| Compound | Symmetry | Method | Volume [Å³ per atom] | experimental value |
|---|---|---|---|---|
| L12 TaRh3 | Pm-3m | PET-OMATPES (a learned potential that was trained on r²SCAN), at its own relaxed structure and not DFT's | 14 | volume 14.38 Å³/atom (diffraction) |